DFT results

When RuLaSr$_{2}$O$_{6}$ (R$\bar{3}$) is calculated with MACE-MPA-0 (machine-learned potential) (remark: not the ground state), the shear modulus (VRH average) is 35.24 GPa, the E$_{VRH}$ is 95.93 GPa, the C$_{11}$ is 197.9 GPa, the C$_{12}$ is 97.96 GPa, the C$_{13}$ is 73.98 GPa and the C$_{33}$ is 160.0 GPa.

When Li$_{2}$AgPS$_{4}$ (I$\bar{4}$2m) (sheared by +6.75% between the [100] and [001] axes) is calculated with HSE, the min. optical phonon freq. at Γ (imag. as negative) is 54.49 cm^-1.

When Ag3ZrF7 (Cm) is calculated with SevenNet-0 (machine-learned potential), the compression modulus is 22 GPa.

We ran HSE on RuPd$_{2}$Sc$_{3}$ (P4/mmm) and found that its formation energy per atom is -1.0 eV atom⁻¹.

When In4NPAs2 (I-4) is calculated with GFN1-xTB (tight binding) (remark: without LO-TO splitting), the top zone-centre optical mode is 396 cm^-1.

We ran MACE-MPA-0 (machine-learned potential) on Sr$_{3}$Ba$_{3}$As$_{4}$P$_{2}$ (P$\bar{6}$2m) and found that its shear modulus (VRH average) is 18.33 GPa, its E$_{VRH}$ is 46.70 GPa, its C$_{11}$ is 51.64 GPa, its C$_{12}$ is 23.85 GPa, its C$_{13}$ is 23.85 GPa and its C$_{33}$ is 64.99 GPa.

When TaLuO$_{4}$ (I4$_{1}$/a) is calculated with r²SCAN+D3(BJ), the mean electronic dielectric constant ε$_{∞}$ is 4.370, the long-wavelength refractive index n$_{∞}$ averaged over polarisation directions is 2.090 and the birefringence (n$_{e}$ − n$_{o}$) is -0.059. Experiment gives TaLuO4 (M'-type fergusonite, P2/a, P2/c) an electronic permittivity of 4.18 (ceramic, 300 K, infrared reflectivity fit).

When Au$_{2}$Ti (P2/m) is calculated with HISS, the magnetic moment is 0.6 μB/atom.

When C54 TiGe$_{2}$ (Fddd) (+1% equibiaxial strain in (001), other strain components zero) is calculated with r²SCAN, the density of electronic states g(E) within roughly 0.2 eV on either side of the Fermi level is 0.337 states/eV per atom, the E$_{strain}$ is 2.432 meV/atom and the mean in-plane stress (negative in compression) is 2.454 GPa.

When Zr$_{2}$Cu$_{4}$Se$_{3}$S$_{3}$ (Cm) is calculated with SG4, the theoretical electronic band gap is 0.2 eV.

When wolframite-type MgWO4 (P2/c) (-2% biaxial strain in the (001) plane) is calculated with r²SCANh, the theoretical electronic band gap is 4.7 eV. As measured, unstrained MgWO4 (wolframite, P2/c) has a band gap of 4.06 eV (direct, optical absorption).

When Ga$_{3}$PdSr (I4mm) is calculated with GGA-PBEsol, the density of electronic states g(E) within roughly 0.2 eV on either side of the Fermi level is 0.421 states/eV per atom, the shear modulus (VRH average) is 30.96 GPa, the E$_{VRH}$ is 81.26 GPa, the C$_{11}$ is 114.9 GPa, the C$_{12}$ is 30.76 GPa and the C$_{13}$ is 62.65 GPa.

We ran GGA-PBEsol on SnCu$_{5}$ (R32) (using the Cu$_{5}$Ge cell parameters) and found that its out-of-plane (c-axis) ρλ product is 11.17 10⁻¹⁶ Ω m².

We ran r²SCAN on GaAu$_{3}$Mg$_{4}$ (P4/mmm) (remark: doubtful: the k-mesh, or the interpolation on it, may be too coarse) and found that its a is 3.279 Å and its c-axis length is 13.23 Å.

We ran revTPSS on FeNbAs (F$\bar{4}$3m) and found that its conduction-band effective mass is 0.30 m₀.

When Mo (Im$\bar{3}$m) ((110) in-plane biaxial strain of -0.8%) is calculated with PET-OMAD-S (machine-learned potential), the volume is 15 Å3/atom. As measured, unstrained Mo (Im-3m) has a volume of 15.57 Å³/atom (diffraction).

We ran HSE on Pb$_{2}$Zr$_{2}$CGe$_{3}$ (Pmm2) and found that its volume is 26 Å3/atom.

We ran PET-OMat-S (machine-learned potential) on CoFe$_{5}$ (Cmmm) (remark: without LO-TO splitting) and found that its top zone-centre optical mode is 305 cm^-1.

We ran HSE on SnHgK$_{2}$Se$_{4}$ (I$\bar{4}$2m) ((001) in-plane biaxial strain of +1.5%) and found that its lattice strain perpendicular to the (001) planes is -0.282 %.

When BiKSSe (R3m) is calculated with WC, the theoretical min. direct gap is 1.578 eV.

When Ag$_{4}$PdCa (F$\bar{4}$3m) ((111) in-plane biaxial strain of -1%) is calculated with SCAN+rVV10, the density of electronic states g(E) within roughly 0.2 eV on either side of the Fermi level is 0.252 states/eV per atom, the E$_{strain}$ is 1.616 meV/atom and the mean in-plane stress (negative in compression) is -1.650 GPa.

When WV$_{2}$Si$_{6}$ (C222) is calculated with GGA-PBEsol, the compression modulus is 203 GPa.

When MgPd2As (Fm-3m) is calculated with WC, the theoretical electronic band gap is 0.0 eV.

We ran GGA-PBEsol on AlTi$_{2}$YC (P4/mmm) and found that its density of electronic states g(E) within roughly 0.4 eV on either side of the Fermi level is 0.730 states/eV per atom, its shear modulus (VRH average) is 87.37 GPa, its E$_{VRH}$ is 212.7 GPa, its maximum zone-centre vibrational frequency of the computational cell is 627.8 cm^-1, its ν$_{H}$ is 0.217 and its isotropic aggregate V$_{P}$ is 7.402 km s⁻¹.

We ran HSE on ZnCdSi$_{2}$As$_{4}$ (I$\bar{4}$) ((100) in-plane biaxial strain of +2%) and found that its theoretical min. direct gap is 1.472 eV, its E$_{strain}$ is 6.218 meV/atom and its mean in-plane stress (negative in compression) is 2.136 GPa.

We ran HSE on TiNi5 (Cmmm) and found that its density of electronic states g(E) within roughly 0.2 eV on either side of the Fermi level is 0.459 states/eV per atom, its shear modulus (VRH average) is 88.35 GPa, its E$_{VRH}$ is 232.3 GPa, its ν$_{H}$ is 0.315, its isotropic aggregate V$_{P}$ is 6.183 km s⁻¹ and its S-wave velocity of the polycrystalline material is 3.216 km s⁻¹.

When Ti2NbSn (P4/mmm) is calculated with r²SCAN+D3(BJ)-ATM, the density of electronic states g(E) within roughly 0.2 eV on either side of the Fermi level is 0.691 states/eV per atom and the Fermi velocity averaged over the Fermi surface is 3.771 10⁵ m/s.

We ran SCAN+rVV10 on α-quartz SiO$_{2}$ (P3$_{2}$21) ((0001) in-plane biaxial strain of -2%) and found that its volume is 12 Å3/atom. In experiments on unstrained SiO2 (P3221), the volume is 12.58 Å³/atom (298 K, diffraction).

When TaKAs$_{2}$ (I$\bar{4}$2d) is calculated with rSCAN, the volume is 34 Å3/atom.

We ran GGA-PBEsol on PbSr$_{2}$Se$_{3}$ (P$\bar{3}$m1) and found that its density is 5.813 g/cm^3, its ⟨d$_{NN}$⟩ is 3.087 Å, its a is 4.366 Å, its c-axis length is 10.72 Å and its average Pb-site bond length (6 nearest neighbors) is 3.083 Å.

We ran GGA-PBEsol on W$_{3}$Nb (P4/mmm) and found that its elastic-constant Debye temperature T$_{D}$ is 365.1 K.

We ran r²SCAN on YInSc$_{2}$N$_{4}$ (P2/m) and found that its elastic-constant Debye temperature T$_{D}$ is 667.8 K.